| Compound | Symmetry | Method | Remark | Result | measured |
|---|---|---|---|---|---|
| antifluorite Na2O(111)/hexagonal WSe2(0001) interface, fit 2 | - | r2SCAN+rVV10 | - | interfacial work of separation 0.326 J m⁻²; minimum interfacial distance 2.94 Å; interface dipole Δ -1.15 eV | - |
| orthorhombic V2B3(010)/fcc Cu(110) interface, fit 4 | - | r2SCAN+rVV10 | - | interfacial work of separation 3.85 J m⁻²; minimum interfacial distance 2.11 Å; Φ(V2B3) − Φ(Cu) -0.404 eV | - |
| face-centered cubic Rh(100)/cubic LaN(100) interface | - | r2SCAN+rVV10 | this method failed a lab check: work of separation | interfacial work of separation 2.47 J m⁻² | - |
| orthorhombic Zn2SnO4(001) [spinel (100)]/tetragonal CdSnAs2(100) stack, fit 2 | - | r2SCAN+rVV10 with HSE06 band edges | - | hole barrier from Zn2SnO4 into CdSnAs2 -2.48 eV; electron barrier from CdSnAs2 into Zn2SnO4 0.143 eV | - |
| body-centered cubic V(110)/monoclinic As2Te3(001) interface | - | r2SCAN+rVV10 | - | minimum interfacial distance 2.49 Å; interface dipole Δ 1.05 eV | - |
| α-NaFeO2-type SrHfN2 | R-3m | DD-r2SCANH with spin-orbit coupling | - | DD-r²SCANH Eg(min. direct) − Eg(fundamental) 0.62 eV | - |
| Fm-3m Ca(100) on P4/nmm LaCuOS(001), fit 2 | - | r2SCAN+rVV10 with HSE06 band edges | this method failed a lab check: a barrier's change between two metals on one substrate | electron Schottky barrier 1.45 eV; hole Schottky barrier 1.41 eV | - |
| cubic SrTl(110)/orthorhombic perovskite NaMgF3(010) interface | - | r2SCAN+rVV10 | - | minimum interfacial distance 2.44 Å; interface dipole Δ 0.790 eV | - |
| Sb3Ta–HfO2 interface | - | r²SCAN | a learned potential made the glass | work function of the separated electrode 4.45 eV; unrelaxed work of separation 0.386 J m⁻² | - |
| I4/mmm In(101) on P6/mmm FeSn(0001) | - | r2SCAN+rVV10 | - | interfacial work of separation 2.12 J m⁻²; minimum interfacial distance 2.74 Å; Φ(In) − Φ(FeSn) -0.813 eV | - |
| trigonal ZrS2(0001)/hexagonal MoSe2(0001) interface, fit 2 | - | r2SCAN+rVV10 | - | interfacial work of separation 0.281 J m⁻²; minimum interfacial distance 3.38 Å; interface dipole Δ 0.217 eV | - |
| junction between In0.5625Al0.3125Ga0.125P and Ge on Ge(110) | - | HSE06+SOC | this method failed a lab check: barrier for electrons | electron barrier from In0.5625Al0.3125Ga0.125P into Ge -0.231 eV | - |
| bct In(001)/orthorhombic Nb5B6(010) interface | - | r2SCAN+rVV10 | - | interfacial work of separation 3.46 J m⁻²; minimum interfacial distance 2.83 Å; Φ(In) − Φ(Nb5B6) -0.205 eV | - |
| rhombohedral AgInO2(01-12)/tetragonal CaO2(001) stack | - | r2SCAN+rVV10 with HSE06 band edges | - | hole barrier from AgInO2 into CaO2 1.13 eV; electron barrier from CaO2 into AgInO2 -2.37 eV | - |
| junction between Si1−xGex (x = 0.28125) and Si1−xGex (x = 0.03125) on Si(001) | - | HSE06+SOC | - | electron barrier from Si0.71875Ge0.28125 into Si0.96875Ge0.03125 -0.0810 eV; hole barrier from Si0.71875Ge0.28125 into Si0.96875Ge0.03125 0.263 eV; calculated band gap Eg of Si0.71875Ge0.28125 0.915 eV; calculated band gap Eg of Si0.96875Ge0.03125 1.10 eV | - |
| orthorhombic Fe3Al2Si4(001)/hexagonal GaS(0001) interface | - | r2SCAN+rVV10 | this method failed a lab check: work of separation | interfacial work of separation 1.16 J m⁻² | - |
| beta-Ga2O3 | C2/m | r²SCAN | - | rigidity modulus 80 GPa; modulus of elasticity 208 GPa | shear modulus = 79.9 GPa (single crystal, resonant ultrasound spectroscopy), Young's modulus = 261 GPa (β, single crystal, nanomechanical resonators) |
| Mo3Si/CdSe(0001) interface | - | r²SCAN | - | interfacial energy σ 1.26 J m⁻² | - |
| fcc Cu(100)/double perovskite Ca3WO6(001) interface | - | r2SCAN+rVV10 | this method failed a lab check: work of separation | interfacial work of separation 1.21 J m⁻² | - |
| TiO2(110) [P42/mnm]/orthorhombic SrGa2Te4(010) interface | - | r2SCAN+rVV10 | - | interfacial work of separation 0.432 J m⁻²; minimum interfacial distance 2.49 Å; interface dipole Δ 0.947 eV | - |
| 3C-Ag(100)/orthorhombic Sr3Sn2O7(100) interface | - | r2SCAN+rVV10 | - | minimum interfacial distance 2.45 Å; interface dipole Δ 2.02 eV | - |
| face-centered cubic Al(111) on top of antifluorite K2S(110), fit 3 | - | r2SCAN+rVV10 with HSE06 band edges | this method failed a lab check: a barrier's change between two metals on one substrate | electron Schottky barrier 0.592 eV; hole Schottky barrier 2.76 eV | - |
| rhombohedral KHoS2(10-14)/monoclinic In6S7(100) stack | - | r2SCAN+rVV10 with HSE06 band edges | 4f levels left out | hole barrier from KHoS2 into In6S7 -1.10 eV; electron barrier from In6S7 into KHoS2 1.37 eV | - |
| CsCl-type HoMg(100)/tetragonal AgYTe2(100) interface | - | r2SCAN+rVV10 | this method failed a lab check: work of separation | interfacial work of separation 1.90 J m⁻² | - |